ordered W0.5Mo0.5S2 (space group P-6m2) (under an applied pressure of 1.5 GPa) was studied in SevenNet-0+D3(BJ) (machine-learned potential), where its volume equals 16.8 Å³/atom.

Within GFN1-xTB (tight binding), C8 Si7 Ti1 (space group P3m1) is found to have a volume of 11.3 Å³/atom.

F6 Li1 Pt1 (space group R-3) ((0001) in-plane biaxial strain of +1.5%) was studied in DFT (PBEsol), where its volume equals 12.5 Å³/atom.

CuO (space group P42/mmc) (-1% uniaxial strain along [100]) was studied in PET-OMat-S (machine-learned potential), where its volume equals 11.0 Å³/atom. Experimentally, unstrained CuO (C2/c) has a volume of 9.85 Å³/atom (diffraction).

Within DFT (PBE), As1 Ga2 In2 N3 (space group Pm) (uniaxial strain ∥ [100]: -0.75%) is found to have a volume of 16.4 Å³/atom.

Within DFT (PBE), Ga1 Mg1 O4 Sc1 (space group R3m) ((10-10) in-plane biaxial strain of +3%) is found to have a volume of 12.0 Å³/atom.

Cl2 F3 K5 (space group R-3m) (under an applied pressure of 3 GPa) was studied in DFT (PBEsol), where its volume equals 20.8 Å³/atom.

Within r2SCAN+D3(BJ), C2 Mn1 O6 (space group P21/c) ((001)-layered antiferromagnetic order) is found to have a volume of 13.3 Å³/atom. In the lab, C2 Mn1 O6 (C2/c) shows a volume of 14.68 Å³/atom (diffraction).

O9 Pb3 Sn2 Zr1 (space group P4/mmm) was studied in MACE-MPA-0 (machine-learned potential), where its volume equals 14.3 Å³/atom.

Within DFT (PBE), La2 Ni1 O6 Sn1 (space group P21/c) ((001)-layered antiferromagnetic order) is found to have a volume of 13.3 Å³/atom.

O3 Te1 Tl2 (space group C2/m) was studied in DFT (PBE), where its volume equals 23.8 Å³/atom. Experiment gives O3 Te1 Tl2 (Pban) a volume of 20.07 Å³/atom (diffraction).

Mo1 S1 Se1 (space group P3m1) was studied in GFN1-xTB (tight binding) (remark: doubtful: it relaxed to a cell whose proportions differ from the given one's by over 8%), where its volume equals 19.0 Å³/atom.

Within GFN1-xTB (tight binding), wurtzite BAs is found to have a volume of 13.1 Å³/atom. In the lab, BAs (F-43m) shows a volume of 13.63 Å³/atom (diffraction).

Ir1 Ru3 (space group Pmm2) ((001) in-plane biaxial strain of +1.5%) was studied in DFT (PBE), where its volume equals 14.2 Å³/atom.

O3 Pb1 Ru1 (space group Pm-3m) (under an applied pressure of 5 GPa) was studied in MACE-MPA-0 (machine-learned potential), where its volume equals 12.5 Å³/atom.

Within DFT (PBEsol), La1 O3 Y1 (space group P3m1) (under an applied pressure of 7.5 GPa) is found to have a volume of 13.9 Å³/atom.